First-principles data

* orthorhombic Si5C3Ge2 (Imm2), +2% isotropic strain within the (001) plane: SCAN computed band gap 0.00 eV
* Ti3Ta2Nb2N7 (R3m), at 3 GPa: GGA-PBE computed band gap 0.00 eV
* zinc-blende SiSn: HSE computed band gap 1.12 eV
* cubic SrHfO3, external pressure of 9 GPa: BLYP computed band gap 3.91 eV [measured: SrHfO3 (cubic perovskite, Pm-3m) at ambient pressure: band gap = 6.1 eV]
* orthorhombic Ru3PtPdNi (Pmm2), -1% isotropic strain within the (001) plane: rSCAN computed band gap 0.00 eV
* tetragonal PNbS4 (I-4), +1% isotropic strain within the (001) plane: GGA-PBEsol computed band gap 0.00 eV
* trigonal SrGaGeH (P3m1), -1% isotropic strain within the (10-10) plane: HSE06@PBE computed band gap 0.96 eV
* wurtzite BeS: GW (G0W0@PBE) computed band gap 5.13 eV [measured: BeS (F-43m): band gap = 5.5 eV]
* SnGeSe4, sheet, +1.2% biaxial strain in its plane: HSEsol computed band gap 0.91 eV
* rhombohedral CrFeCo4Ge2 (R-3m), +1% isotropic strain within the (0001) plane: GGA-PBEsol computed band gap 0.00 eV
* hexagonal BN (P-6m2), +1.5% isotropic strain within the (0001) plane: HSE06@PBE computed band gap 5.56 eV [measured: unstrained BN (P-6m2): optical gap = 6.04 eV (deep-UV cryogenic micro-photoluminescence of the exciton)]
* MoWO6 (P4mm), +1.5% biaxial strain in the (001) plane: GGA-PBEsol (remark: doubtful: the gap is so narrow that the bands may be crossed or inverted) computed band gap 0.13 eV